crystal; symmetry; case; lab value; theory; remark; result
wurtzite-derived beryllium silicon nitride; -; -; a = 4.977, b = 5.747, c = 4.674 Å (diffraction, on the paper's own axes); LAK; -; "cell length a 4.981 Å; lattice constant b 5.758 Å; cell length c 4.685 Å"
zinc-blende beryllium sulphide; -; at the r2SCAN geometry; band gap 5.5 eV; r2SCANh; -; calculated energy gap 4.17 eV
Na2WO4; Fd-3m; -; -; BLYP; -; electronic contribution to the dielectric constant 2.75
CASN (CaAlSiN₃); Cc, monoclinic; -; -; DFT-r2SCAN; -; "cell length a 9.844 Å; lattice constant b 5.647 Å; angle between the a and c axes 90.14 °"
Ba(N3)2; P21/m; -; -; revPBE; of the electrons alone, at long wavelengths; "refractive index 1.69; birefringence 0.311"
Mn3 O8 Ta2; I4₁/a, tetragonal; -; -; HSEsol; -; E_form -2.57 eV/atom
pseudobrookite-type magnesium dititanate; -; -; formation enthalpy -2509 kJ/mol (298 K, NIST-JANAF thermochemical tables); vdW-DF-cx; -; E_form -3.12 eV/atom
double perovskite Ca₂AlTaO₆; -; -; -; PBE0; -; calculated energy gap 6.69 eV